First-principles data

compound & space group & theory & formation energy per atom [eV per atom] & measured \\
\hline
layered CoLiO2 & - & DFT (r2SCAN) & -1.75 & formation enthalpy = -678.1 kJ/mol (powder, 298 K, high-temperature oxide melt drop solution calorimetry) \\
hexagonal NbB2 & - & DFT (r2SCAN) & -0.75 & formation enthalpy = -59 kcal/mol, or -0.853 eV/atom (298 K) \\
clinobarylite (Be2BaSi2O7) & - & DFT (r2SCAN) & -3.16 & - \\
RbCdAlF6 & F-43m & DFT (r2SCAN) & -3.23 & - \\
monoclinic Nb2Ta3As4 & Cm, No. 8 & DFT (r2SCAN) & -0.65 & - \\
tetragonal Zr3CeSb & P4/nmm, No. 129 & r2SCAN+rVV10 & -0.53 & - \\
Sn2GeN4 & Fd-3m & r2SCAN+rVV10 & 0.01 & - \\
tetragonal Pt4Si & I4/mcm, No. 140 & DFT (r2SCAN) & -0.39 & - \\
cubic ZnSe & - & r2SCAN+rVV10 & -0.83 & formation enthalpy = -163 kJ/mol (298 K) \\
cubic AlPtTiLi & F-43m, No. 216 & r2SCAN+rVV10 & -0.90 & - \\
Ca3PrPd4 & P4/mmm & DFT (r2SCAN) & -0.69 & - \\
tetragonal AlPdAcSi2 & I4mm, No. 107 & DFT (r2SCAN) & -0.67 & - \\
ThCr2Si2-type Co2TlS2 & - & DFT (r2SCAN) & -0.38 & - \\
rhombohedral ThNI & R-3m, No. 166 & r2SCAN+rVV10 & -1.96 & - \\
rhombohedral ThZn2Ge4O12 & R-3, No. 148 & hybrid DFT (HSE06) & -2.03 & - \\
tetragonal PbIr2Th2 & P4/mbm, No. 127 & DFT (r2SCAN) & -0.88 & - \\
rhombohedral LuNaTe2 & R-3m, No. 166 & DFT (r2SCAN) & -1.50 & - \\
monoclinic NeAs4XeO6 & Cm, No. 8 & vdW-DF3-opt2 & -1.09 & - \\
CsK3S4 & P-3m1 & r2SCAN+rVV10 & -1.12 & - \\
tetragonal K4SiO4 & P42/nmc, No. 137 & DFT (r2SCAN) & -2.19 & - \\
trigonal Hf2Mg & P-3m1, No. 164 & r2SCAN+rVV10 & 0.04 & - \\
cubic NiSe2 & Fd-3m, No. 227 & r2SCAN+rVV10 & -0.32 & NiSe2 (Pa-3): formation enthalpy = -108.78 kJ/mol \\
orthorhombic SnIrLa & Pnma, No. 62 & DFT (r2SCAN) & -0.87 & - \\
hexagonal AlCuNd & P-62m, No. 189 & DFT (r2SCAN) & -0.41 & - \\
NaAu2TaS4 & I-42m & r2SCAN+rVV10 & -0.67 & - \\
Fe2PbAs2 & Pm & DFT (r2SCAN) & -0.02 & - \\
monoclinic Ta3Zr2Si4 & P21/c, No. 14 & r2SCAN+rVV10 & -0.88 & - \\
monoclinic Al2Ni3Sr5O14 & C2, No. 5 & DFT (r2SCAN) & -2.39 & - \\
TbNi2As2 & P4/nmm & DFT (r2SCAN) & -0.87 & - \\
monoclinic Li3KO2 & C2/m, No. 12 & DFT (r2SCAN) & -1.73 & - \\
monoclinic Hf4NaP5 & C2/m, No. 12 & DFT (r2SCAN) & -1.24 & - \\
tetragonal LiCsS & P4/nmm, No. 129 & r2SCAN+rVV10 & -1.42 & - \\